| crystal | space group | case | theory | remark | result | measured |
|---|---|---|---|---|---|---|
| cadmium indium gallium oxide (Cd2InGaO5) | P63/mmc | under biaxial strain of -0.8% in the (10-10) plane | GGA-PBE | - | c 24.06 Å; mass per unit volume 6.419 g/cm3; nearest-neighbor distance averaged over all atoms 2.097 Å; shortest O–neighbor distance in the first coordination shell 1.949 Å; maximum first-shell bond length around oxygen 2.278 Å; strain component in the direction normal to (10-10) 1.030 % | - |
| GeSnO4 | Cmmm | +3% uniaxial strain along [010] | GW (G0W0 from PBE) | - | calculated band gap Eg 2.43 eV | - |
| ordered In0.5Ga0.5Se | I4/mcm | +1.6% uniaxial deformation along [100] | PBE+rVV10L | - | calculated band gap Eg 0.00 eV | - |
| SiO2 | Ima2 | - | HSE06@PBE | - | calculated Eg^dir 7.686 eV | SiO2 (P42/mnm): optical gap = 8.75 eV (single crystal, 290 K, optical absorption threshold) |
| LiAsSe2 | P4/mmm | - | r²SCAN+D3(BJ) | doubtful | N(E) within ~0.2 eV of EF 0.134 states/eV per atom | - |
| zincblende AlP | F-43m | under biaxial strain of -2.4% in the (110) plane | GW (G0W0 from PBE) | - | calculated Eg^dir 4.018 eV | unstrained AlP (zincblende, F-43m): smallest direct gap = 3.62 eV (298 K) |
| CoNi3Ge2Si2 | Pm | under biaxial strain of +0.5% in the (001) plane | GGA-PBEsol | - | maximum first-shell bond length around germanium 2.763 Å; strain component in the direction normal to (001) -0.488 % | - |
| MnFePd6 | Fm-3m | - | SevenNet-l3i5 (machine-learned potential) | - | average volume per atom 14.8 Å3/atom | - |
| tantalum niobium silicide (Ta2NbSi6) | C222 | under biaxial strain of +1.6% in the (100) plane | optB86b-vdW | - | N(E) within ~0.2 eV of EF 0.395 states/eV per atom | - |
| CrSBr | - | sheet, +2.4% uniaxial strain in its plane, at right angles to a shortest lattice vector | PBE+U | - | maximum local spin moment 2.986 μ_B | - |
| molybdenum sulfide (MoS2) | - | nanosheet, isotropic in-plane strain of -0.5% | GGA-PBEsol | - | strain energy 0.828 meV/atom; average in-plane stress (tensile positive) -0.732 N/m | - |
| ordered PbGe0.5Sn0.5 | P-6m2 | - | r²SCAN | - | N(E) within ~0.2 eV of EF 0.390 states/eV per atom | - |
| NaCl-type LaP | - | under biaxial strain of -1.2% in the (001) plane | RPBE | - | average volume per atom 27.9 Å3/atom | unstrained LaP (Fm-3m): volume = 27.18 Å³/atom (diffraction) |
| terbium gallium arsenide (TbGaAs) | P-6m2 | - | MACE-MPA-0 (machine-learned potential) | - | lowest optical phonon frequency at Γ (imaginary shown as negative) 50.80 1/cm | - |
| ordered W0.5Mo0.5STe | - | nanosheet, isotropic in-plane strain of +1.2% | GGA-PBEsol | - | conduction-band effective mass 0.45 m_0 | - |
| lutetium telluride (Lu2Te3) | R-3c | - | GGA-PBEsol | - | average volume per atom 32.6 Å3/atom | - |
| Ti4CN3 | Cmmm | +1.6% uniaxial strain along [001] | MACE-MPA-0 (machine-learned potential) | - | strain energy 3.458 meV/atom; stress along the uniaxial loading direction (positive for tension) 7.141 GPa | - |
| GeGaInTe4 | I-4m2 | - | GGA-PBEsol | - | mass per unit volume 6.468 g/cm3; nearest-neighbor distance averaged over all atoms 2.825 Å; lattice constant a 5.848 Å; c 11.52 Å; average distance from the Ga site to its 6 nearest neighbors 2.876 Å | - |
| FeNiB | Ima2 | - | WC | - | N(E) within ~0.2 eV of EF 0.782 states/eV per atom; electron spin polarization in an energy window around EF -32.77 %; maximum local spin moment 1.793 μ_B | - |
| GaAlO3 | Imma | - | SevenNet-0 (machine-learned potential) | - | bulk modulus B 207 GPa | - |
| Al5BN3Sb3 | Cm | under an applied pressure of 3 GPa | GGA-PBEsol | - | mass per unit volume 4.887 g/cm3; nearest-neighbor distance averaged over all atoms 2.059 Å; average distance from the Sb site to its 4 nearest neighbors 2.776 Å | - |
| H2HfWO6 | R-3 | - | GGA-PBEsol | - | directionally averaged hole effective mass (harmonic mean) 0.740 m_0 | - |
| GaAlNAs | Pmc21 | - | GGA-PBEsol | doubtful: it includes the strain energy of another functional's geometry | heat of formation -0.45 eV atom⁻¹ | - |
| ruthenium cobalt silicide (RuCoSi2) | P21 | - | PET-OMat-S (machine-learned potential) | - | average volume per atom 12.1 Å3/atom | - |